Computed values

Ba<sub>3</sub>CdO<sub>4</sub> (#221) by DFT-PBEsol → calculated band gap 0.0 eV
TaMo<sub>3</sub> (#123) by DFT-r2SCAN → formation energy -0.1 eV/atom
4H-Ag (P63/mmc) by PET-OMAD-S (machine-learned potential) → elastic constant C44 38.19 GPa, Poisson's ratio (Hill average) 0.326, longitudinal speed of sound in a polycrystal 3.998 km/s, transverse speed of sound in a polycrystal 2.031 km/s, elastic Debye temperature 265.5 K [experiment: Ag (3-layer polytype, Fm-3m): Debye temperature 215 K (calorimetric, Debye curve fitted where Cm = half of 3R); Ag (Fm-3m): longitudinal speed of sound 3690 m/s, or 3.69 km/s (polycrystal), transverse speed of sound 1590 m/s (from measured elastic properties); Ag (phase not stated): Poisson's ratio 0.37 (drawn, annealed)]
chalcopyrite-type LiPN<sub>2</sub>, +2% uniaxial strain along [100] by GW (G₀W₀@PBEsol) → calculated smallest direct gap 6.253 eV
IrRhAl<sub>2</sub> (#156) by DFT-r2SCAN (remark: without LO-TO splitting) → highest zone-center phonon 389 cm-1
AgAl<sub>3</sub> (#221) by rev-vdW-DF2 (remark: doubtful) → mean Fermi velocity 13.62 10⁵ m/s
hexagonal lithium peroxide by DFT-PBEsol → calculated band gap 2.1 eV [experiment: optical gap 3.0 eV (powder, 295 K, UV/Vis diffuse reflectance)]
MgTiS3 (R-3) by PBEsol+U → calculated smallest direct gap 1.538 eV
TiWC<sub>2</sub> (#187) by DFT-PBEsol → density of states within about 0.2 eV of the Fermi level 0.524 states/eV per atom
tetragonal titanium hydride, at 3 GPa by DFT (LDA) → density of states within about 0.2 eV of the Fermi level 0.331 states/eV per atom
delta′-niobium nitride by DFT-r2SCAN (remark: without LO-TO splitting) → highest zone-center phonon 665 cm-1
Ni<sub>3</sub>Pb<sub>2</sub>S<sub>2</sub> (#166) by PET-OMAD-S (machine-learned potential) → bulk modulus 66 GPa